Calculated properties

1. Ti7Ni in Im-3m: DFT-PBEsol ν_VRH 0.398, isotropic aggregate VP 5.498 km/s, polycrystalline shear wave velocity 2.267 km/s, elastic Debye temperature θD 306.4 K
2. LaKSiSe2S2 in P21, #4: hybrid DFT (HSE06) theoretical E_gap 3.52 eV
3. PtVSe4 in C2/m, #12: r2SCAN+rVV10 E_f -0.58 eV/atom
4. Ga4Co5Mn in P4/mmm, #123: DFT (r2SCAN) (remark: doubtful: the cell isn't fully relaxed) K0 179 GPa
5. WVTa2C3 in Cm, #8: LAK mean density of states in a window of roughly ±0.2 eV centred on EF 0.333 states/eV per atom
6. RuRbS2 in C2/c, #15: TM (remark: doubtful: it includes the strain energy of another functional's geometry) E_f -0.68 eV/atom
7. cubic lead scandium niobate in Fm-3m, #225: DFT (r2SCAN) mean atomic volume 13.5 Å³/atom
8. Zr5Hf3C4S2O2 in Pm, #6: DFT-PBEsol cell parameter a 5.759 Å, length of lattice vector b 3.317 Å, c lattice constant 11.50 Å, ρ 8.708 g cm⁻³, average nearest-neighbor distance ⟨dNN⟩ 2.319 Å, β (conventional cell) 99.71 deg
9. Pd2FeTi in I4/mmm, #139: PET-OMat-S (machine-learned potential) mean atomic volume 14.4 Å³/atom
10. K2CP2 in C2/m, #12: optB88-vdW lowest Γ-point phonon frequency excluding acoustic modes (imaginary reported as negative) 20.39 cm^-1
11. NiLaO3 in R-3c, #167, biaxially strained by +1.5% in the (0001) plane: DFT-PBEsol mean atomic volume 11.1 Å³/atom [lab value: unstrained NiLaO3 (R-3c): volume = 11.25 Å³/atom (diffraction)]
12. tin nitride in Pnma, #62: DFT (r2SCAN) (remark: doubtful) mh* (harmonic average over directions) 0.937 m0
13. NbRu4Al3 in P4/mmm: PET-OMAD-S (machine-learned potential) K0 213 GPa
14. chromium monoboride in P63/mmc, #194: MACE-MPA-0 (machine-learned potential) E_f 0.05 eV/atom [lab value: CrB (Cmcm): formation enthalpy = -75.31 kJ/mol (298 K)]
15. Ni2Co7Y3 in R-3m, #166: hybrid DFT (HSE06) (remark: doubtful) mean atomic volume 15.6 Å³/atom
16. MgAt2 in P-3m1, #164: mBJ+SOC theoretical E_gap 2.55 eV